Calculations on P substituting for Te in Nb5Te4 (I4/m) (1 in 12) with r²SCAN yield an electronic DOS in a window of about ±0.4 eV centered on the Fermi energy of 0.567 states/eV per atom.

Calculations on the neutral point defect La_Ni (site 3 of 3) in tetragonal GaLa₂Ni₄Si₃ (P4̄m2, No. 115) (periodic cell with 30 atoms) with LDA yield an electronic DOS in a window of about ±0.4 eV centered on the Fermi energy of 0.646 states/eV per atom.

Calculations on the (100) surface of SrIrPdGa2 (P4/nmm) (4.3 Å film) with r²SCAN yield a γ_surf of 0.96 J/m2.

With BEEF-vdW, we obtain for monoclinic Ag₇Cu₂(100) surface (C2/m, No. 12) (t_film = 13.0 Å) (remark: doubtful) a work function φ of 4.32 eV.

Calculations on rhombohedral MgPd₄ScSn₂(112̄0) surface (R3̄m, No. 166) (t_film = 6.8 Å) with HSE06 yield a calculated VBM–CBM gap of 0.00 eV.

Experimentally, NiTi2 (Fd-3m) has a volume of 15.11 Å³/atom (diffraction). Calculations on tetragonal NiTi₂ (I4/mcm, No. 140) with SevenNet-0 (machine-learned potential) yield an average volume per atom of 14.9 Å3/atom.

Calculations on the neutral point defect Alᵢ in tetragonal AlBa₄Zn (P4/mmm, No. 123) (pure-element reservoirs, 24-atom supercell) with MACE-MPA-0 (machine-learned potential) yield an energy of formation of 0.52 eV.

With BEEF-vdW, we obtain for K5LiSbAs (R3m) a B_0 of 13 GPa.

With PBEsol, we obtain for the neutral point defect Yᵢ in hexagonal NiSb₂Y₆ (P6̄2m, No. 189) (periodic cell with 27 atoms) (remark: doubtful) a total spin magnetic moment of the cell of 0.000 μB.

With PBEsol, we obtain for tetragonal Ge₂MnPdSr (I4̄m2, No. 119) a c13 of 59.39 GPa, a c33 of 125.8 GPa, a c44 of 48.26 GPa, a largest atomic spin magnetic moment of 3.147 μB, a ν_VRH of 0.275 and a polycrystalline longitudinal sound velocity of 4.428 km/s.

With r²SCAN, we obtain for Tl substituting for In in LaInPo2 (Amm2) (1 in 6) a substitution energy of 0.09 eV.

Calculations on tetragonal CoGeHf (P4/nmm, No. 129) with r²SCAN yield an electronic DOS in a window of about ±0.4 eV centered on the Fermi energy of 0.611 states/eV per atom.

Calculations on trigonal Cs₂I₆Th(0001) surface (P3̄m1, No. 164) (t_film = 13.7 Å) with HSE06 yield a calculated VBM–CBM gap of 4.19 eV.

With r²SCAN, we obtain for the neutral point defect Al_Ti in trigonal Al₃NbRu₆Ti₂ (P3̄m1, No. 164) (pure-element reservoirs, 36-atom supercell) an energy of formation of 0.55 eV.

With HSE06, we obtain for BaMgLa2O5 (Immm) a calculated widest gap in the density of states around E_F of 3.987 eV and a calculated energy separation between the highest filled and lowest empty states of 3.987 eV.

With MACE-MPA-0 (machine-learned potential), we obtain for the neutral point defect V_Hf (site 2 of 2) in orthorhombic ordered HfTa₀.₅Nb₀.₅O₄ (Cmm2, No. 35) (pure-element reservoirs, 24-atom supercell) an energy of formation of 3.45 eV.

With N12, we obtain for monoclinic Br₆CdMn₂ (C2/m, No. 12) (remark: doubtful) a harmonic mean of the directional hole effective masses of 2.091 m₀.

Calculations on trigonal Fr₃SeTe (P3, No. 143) with HSE06 yield a calculated widest gap in the density of states around E_F of 1.815 eV and a calculated energy separation between the highest filled and lowest empty states of 1.815 eV.

Calculations on monoclinic Al₂InSb₃(100) surface (C2, No. 5) (t_film = 6.7 Å) with r²SCAN yield a calculated VBM–CBM gap of 0.40 eV.

Experimentally, undoped Bi2S3 (phase not stated) has a band gap of 1.3 eV (direct, approximate). Calculations on Ti substituting for Bi (site 2 of 3) in Bi2S3 (P-1) (1 in 12) with r²SCAN yield a calculated widest gap in the density of states around E_F of 0.872 eV and a calculated energy separation between the highest filled and lowest empty states of 0.319 eV.

Calculations on the point defect Pb_Ge in inverse Heusler CoGeMn₂ (sublattice concentration 1/8) with PBEsol (remark: doubtful) yield a unit-cell edge length a of 5.697 angstrom, an average of the 8 shortest interatomic distances from the doping site of 2.589 angstrom and a volumetric strain based on volume per atom of 2.639 %.

With HSE06, we obtain for the neutral point defect V_Pd (site 1 of 2) in tetragonal La₈Pd₅Pt (I4̄, No. 82) (periodic cell with 28 atoms) an electronic DOS in a window of about ±0.4 eV centered on the Fermi energy of 0.782 states/eV per atom.

Experiment gives bulk NbCo2 (MgCu2 type, Fd-3m) a band gap of 0 eV (a metal, no gap). With HSE06, we obtain for the (10-10) surface of NbCo2 (P63/mmc) (4.1 Å film) a calculated VBM–CBM gap of 0.00 eV.

With HSE06+D3(BJ), we obtain for a 2D sheet of orthorhombic Ni₂TaTe₂ (Pnma, No. 62) (1-layer slab) an electronic DOS in a window of about ±0.2 eV centered on the Fermi energy of 0.319 states/eV per atom.

Calculations on a 2D sheet of monoclinic SSe₇Sn₃V (Pm, No. 6) (2 monolayers) with LDA yield a net spin moment of 0.07 μ_B/atom.

Calculations on the point defect Li_Mg (site 2 of 2) in orthorhombic Cd₄Mg₂SeTe₅ (Pmm2, No. 25) (sublattice concentration 1/4) with PBEsol yield a substitution energy of 1.00 eV.

With LDA, we obtain for triclinic ordered Ag₂CdSnTe₃.₅Se₀.₅ (P1, No. 1) (near configuration) a calculated energy separation between the highest filled and lowest empty states of 0.000 eV.

Calculations on cubic AlMnNiRu(110) surface (F4̄3m, No. 216) (t_film = 6.2 Å) with SOGGA yield an electronic DOS in a window of about ±0.2 eV centered on the Fermi energy of 0.956 states/eV per atom, a spin polarization P close to the Fermi level of 22.72 % and a largest atomic spin magnetic moment of 3.539 μB.

With LDA, we obtain for orthorhombic Co₂Pt(100) surface (Pnma, No. 62) (t_film = 5.1 Å) (remark: doubtful: it includes the strain energy of another functional's geometry) a γ_surf of 2.98 J/m2.

Calculations on vanadium substituting for Al in zinc-blende AlP (F4̄3m, No. 216) (sublattice concentration 1/27) with LDA (remark: doubtful: it includes the strain energy of another functional's geometry) yield a substitution energy of 1.97 eV.

Calculations on the neutral point defect Pbᵢ in orthorhombic ordered PbS₀.₈₇₅Se₀.₁₂₅ (Cmmm, No. 65) (pure-element reservoirs, 32-atom supercell) with PBEsol yield an energy of formation of 2.91 eV.

With vdW-DF-C09, we obtain for Co3Al2B2 (Cmmm) an electronic DOS in a window of about ±0.2 eV centered on the Fermi energy of 0.642 states/eV per atom.